First-principles data

| formula | space group | case | lab value | theory | volume [A^3/atom] |
|---|---|---|---|---|---|
| NaCuH2Te2 | Pccm, orthorhombic | - | - | r²SCAN | 24.6 |
| BZrN2Cl | I-4m2, tetragonal | - | - | r²SCAN | 13.7 |
| SnGe7 (tin germanide) | P-43m, cubic | - | - | PBE | 25.4 |
| barium monoferrite (BaFe2S4) | - | -1% [100] uniaxial strain | - | CHGNet 0.3.0 (machine-learned potential) | 21.0 |
| TaNbP2 | C2 | - | - | PBE | 15.9 |
| α-Ti | P63/mmc | - | volume = 17.66 Å³/atom (diffraction) | GFN1-xTB (tight binding) | 18.3 |
| NiAs-type NiSe | - | - | volume = 15.51 Å³/atom (diffraction) | PBE | 15.5 |
| MnP-type NiSi | Pnma | +1.2% biaxial strain in the (100) plane | unstrained NiSi (Pnma): volume = 12.10 Å³/atom (diffraction) | PBE | 12.4 |
| Ca4ZnO5 (calcium zinc oxide) | I4/mmm, tetragonal | - | - | PBE | 13.4 |
| SiC | Imm2, orthorhombic | - | SiC (R3m): volume = 10.33 Å³/atom (diffraction) | SevenNet-0 (machine-learned potential) | 10.5 |
| Ti2MoCN2 | P-3m1, trigonal | - | - | PBEsol | 9.7 |
| Cs2CdSeSO6 | R-3m, rhombohedral | 0% unlike-species pairs, R-3m ordering | - | MACE-MPA-0+D3(BJ) (machine-learned potential) | 18.6 |
| tetragonal TlS | I4/mcm, tetragonal | external pressure of 2 GPa | TlS (I4/mcm) at ambient pressure: volume = 25.76 Å³/atom (diffraction) | PET-OMat-S (machine-learned potential) | 25.8 |
| tetragonal InTe | - | external pressure of 4 GPa | InTe (Fm-3m) at ambient pressure: volume = 29.22 Å³/atom (diffraction) | SevenNet-l3i5 (machine-learned potential) | 28.8 |
| EuAg5 intermetallic | P6/mmm, hexagonal | -1% (0001) biaxial strain | unstrained EuAg5 (P6/mmm): volume = 21.17 Å³/atom (diffraction) | PET-OMat-S (machine-learned potential) | 21.6 |
| Sc5AlN6 (scandium aluminum nitride) | C2/m, monoclinic | - | - | PBE | 11.0 |
| SnSi7C8 | P3m1, trigonal | -1.2% (0001) biaxial strain | - | GFN1-xTB (tight binding) | 11.3 |
| Ga2PSb | P-4m2 | - | - | PET-MAD-S 1.6 (machine-learned potential) | 24.3 |
| Pb2NbZrO6 (lead niobium zirconium oxide) | P4/mmm, tetragonal | +2% (001) biaxial strain | - | r²SCAN | 14.3 |
| PbCd2S3 (lead cadmium sulfide) | Cmmm, orthorhombic | - | - | PBEsol | 24.4 |
| FeAgSi2 (iron silver silicide) | Pmn21, orthorhombic | external pressure of 6 GPa | - | PBEsol | 13.3 |
| NaLuS2 (sodium lutetium sulfide) | R-3m, rhombohedral | +1.5% [1-100] uniaxial strain | unstrained NaLuS2 (R-3m): volume = 21.49 Å³/atom (293 K, diffraction) | PBEsol | 21.3 |
| YAlO3 (yttrium aluminum oxide) | R-3c, rhombohedral | +2.25% (0001) biaxial strain | unstrained YAlO3 (P63/mmc): volume = 12.34 Å³/atom (diffraction) | PBE | 10.8 |
| Fe7Co | Im-3m | - | - | EAM (force field) | 11.6 |